DFT results

[DFT (PBE)] ordered AlP0.5As0.5 in No. 160, +1.5% biaxial strain in the (0001) plane: volume = 23 Å3/atom
[DFT-LDA] Mn3Fe3Si2 in No. 187 (remark: doubtful): volume = 10 Å3/atom
[PET-OMAD-S (machine-learned potential)] LaAgSb2 in No. 129, +1.2% biaxial strain in the (100) plane: volume = 26 Å3/atom
[DFT (PBEsol)] β-tridymite SiO2 in No. 194, +1% biaxial strain in the (0001) plane: volume = 17 Å3/atom [measured: unstrained SiO2 (P63/mmc): volume = 15.23 Å³/atom (diffraction)]
[DFT (PBEsol)] tetragonal BaTiO3, +1.6% biaxial strain in the (100) plane: volume = 13 Å3/atom [measured: unstrained BaTiO3 (P4mm): volume = 12.86 Å³/atom (diffraction)]
[PET-OMAD-S (machine-learned potential)] ordered ZnTe0.5S0.5 in No. 123: volume = 20 Å3/atom
[PET-OMat-S (machine-learned potential)] ZrTaCoSi2 in No. 119, -3% biaxial strain in the (001) plane: volume = 15 Å3/atom
[DFT-LDA] MgCdZn2O4 in Imm2 (remark: doubtful: the cells may differ in a second way, such as a distortion that only some of them made, so their differences needn't come from the stated change): volume = 10 Å3/atom
[MACE-MPA-0 (machine-learned potential)] wurtzite ZnO in P63mc, +0.75% biaxial strain in the (0001) plane: volume = 13 Å3/atom [measured: unstrained ZnO (P63mc): volume = 11.80 Å³/atom (diffraction)]
[DFT (PBEsol)] Mg2Zn3O5 in R3m, -3% biaxial strain in the (10-10) plane: volume = 12 Å3/atom
[DFT (PBEsol)] ordered Ta0.5Nb0.5P in No. 187: volume = 16 Å3/atom
[PET-MAD-S 1.6 (machine-learned potential)] Rb2LiRhCl6 in P-3m1: volume = 25 Å3/atom
[PBE+U] LiGdS2O8 in P-4n2: volume = 15 Å3/atom
[DFT (PBE)] TaNb2Mn3B3 in No. 51: volume = 11 Å3/atom
[DFT-LDA] Ba2LaTi3O9 in No. 164: volume = 12 Å3/atom
[PET-OMat-S (machine-learned potential)] Hf4Zr3C3N4 in No. 107: volume = 12 Å3/atom
[DFT (PBE)] Ag2ZnPbS4 in I-42m, -1.2% biaxial strain in the (100) plane: volume = 24 Å3/atom
[DFT (PBE)] SrSnN2 in No. 129: volume = 17 Å3/atom
[Buckingham (force field)] TiO2(B), +1.5% biaxial strain in the (001) plane: volume = 12 Å3/atom [measured: unstrained TiO2 (P42/mnm): volume = 10.41 Å³/atom (diffraction)]
[DFT (PBEsol)] Th2Ge in No. 140: volume = 27 Å3/atom
[DFT (PBE)] LuGa2AlO6 in No. 8, at 3 GPa: volume = 12 Å3/atom
[DFT (PBEsol)] In2AlP3 in No. 164: volume = 19 Å3/atom
[MACE-MPA-0 (machine-learned potential)] Pt2NCl in P-4m2: volume = 16 Å3/atom
[DFT-LDA] SnGeO4 in Cmmm: volume = 10 Å3/atom